SnPbGe2 (P-4m2), -0.5% biaxial strain in the (110) plane
functional: optB86b-vdW
theoretical band gap Eg: 0.0 eV

IrPdNi2Si4 (No. 6)
functional: PBEsol
ΔHf: -0.6 eV atom⁻¹

CsKWF6 (No. 216)
functional: r²SCAN
DOS near EF (about ±0.2 eV): 1.643 states/eV per atom

GeMo3C3Sn (No. 156), at 20 GPa
functional: PET-OMat-S (machine-learned potential)
atomic volume: 14 Å³/atom

GeBiSbS4, nanosheet
functional: PBEsol
remark: doubtful
electron affinity χ: 5.1 eV

rock-salt CdO
functional: r²SCAN
bulk modulus B0: 150 GPa
observed: bulk modulus 140 GPa

YSc2F9 (No. 65)
functional: PBE
remark: doubtful
hole eff. mass (directional harmonic avg.): 6.187 m₀

Cd2STe (P3m1)
functional: PBEsol
remark: without LO-TO splitting
highest-frequency Γ mode without LO–TO splitting: 260 1/cm

Mo6NiRh (No. 200), +1% biaxial strain in the (110) plane
functional: PBE
atomic volume: 15 Å³/atom

w-BN (No. 186), +1.5% uniaxial strain along [0001]
functional: MACE-MPA-0 (machine-learned potential)
E_strained − E_unstrained: 3.730 meV atom⁻¹
uniaxial stress (tension positive): 13.30 GPa

MgCuSe2 (No. 31)
functional: PBEsol
ΔHf: -0.6 eV atom⁻¹

CrNiAs (No. 189)
functional: r²SCAN
DOS near EF (about ±0.2 eV): 0.255 states/eV per atom
spin polarisation of the electronic states near the Fermi level: 4.68 %
maximum local spin moment: 3.333 Bohr magnetons
observed: ordered moment 1.25 μB (powder, for Cr, neutron diffraction)

anatase (TiO2)
functional: PET-OMat-S+D3(BJ) (machine-learned potential)
atomic volume: 11 Å³/atom
observed: volume 12.01 Å³/atom (diffraction)

ordered Si0.5Ge0.5 (No. 44), -0.5% biaxial strain in the (001) plane
functional: PBE
E_strained − E_unstrained: 0.529 meV atom⁻¹
half-trace of the in-plane stress tensor (compression negative): -0.716 GPa

Ga4AlAs2Sb3 (R3m)
functional: PBEsol
ΔHf: -0.2 eV atom⁻¹

ordered ZnSe0.5Te0.5 (No. 156)
functional: PBE
theoretical band gap Eg: 0.4 eV
observed: ZnSe0.5Te0.5 (alloy, F-43m): band gap 2.12 eV

SnGe2TeS2Se3, nanosheet, on the lattice of SnPt2TeS2Se3
functional: r²SCAN
remark: doubtful
work function Φ: 5.7 eV

Cs5AgTe3 (No. 189)
functional: PBEsol
atomic volume: 52 Å³/atom

Pd3VCrBi4 (P63/mmc)
functional: PBE
maximum local spin moment: 2.740 Bohr magnetons

PdCrO2 (No. 12), -1.5% uniaxial strain along [010]
functional: MACE-MPA-0 (machine-learned potential)
E_strained − E_unstrained: 1.451 meV atom⁻¹
uniaxial stress (tension positive): -2.614 GPa

K2PtF4 (I4/mmm)
functional: WC
remark: doubtful
DOS near EF (about ±0.2 eV): 0.160 states/eV per atom

AlBNP (P3m1), on the lattice of AlBNAs
functional: rVV10
DOS near EF (about ±0.2 eV): 0.226 states/eV per atom

Be3MgO4 (No. 6)
functional: PBEsol
lowest zone-center optical phonon frequency (negative if imaginary): 220.6 1/cm
relative permittivity εr (electronic contribution, averaged over directions): 3.117
n_avg (long-wavelength limit, mean over directions): 1.765

FeCoNi6 (No. 123)
functional: PBE
total magnetic moment per atom: 1.1 μ_B/atom

HfTi3Si4 (Pmn21), -0.5% biaxial strain in the (001) plane
functional: LDA
remark: doubtful: the average over energy may be far from the value at the Fermi level itself, and can even change the other way
DOS near EF (about ±0.4 eV): 0.358 states/eV per atom

B1 InSe
functional: PBE+D3
DOS near EF (about ±0.2 eV): 0.497 states/eV per atom
average band velocity magnitude at EF: 8.447 10⁵ m/s

ordered TiS0.5Se1.5 (No. 156)
functional: PBE+D3(BJ)
atomic volume: 20 Å³/atom

ordered GeS0.25Se0.5Te0.25 (No. 6)
functional: rev-vdW-DF2
unit-cell parameter a: 4.468 Å
lattice parameter b: 3.919 Å
cell length c: 11.02 Å
ρ: 5.233 g/cm^3
average nearest-neighbour interatomic distance: 2.562 Å
angle between the a and c axes of the conventional cell: 90.66 deg

TiSSe, nanosheet, on the lattice of SnSSe
functional: PBEsol
ionization potential: 6.1 eV

GeZnO2 (No. 129)
functional: MACE-MPA-0 (machine-learned potential)
ΔHf: -1.2 eV atom⁻¹

GaNO4 (No. 154)
functional: SevenNet-l3i5 (machine-learned potential)
atomic volume: 11 Å³/atom

RhNiCuAl3 (No. 99)
functional: r²SCAN
DOS near EF (about ±0.2 eV): 0.289 states/eV per atom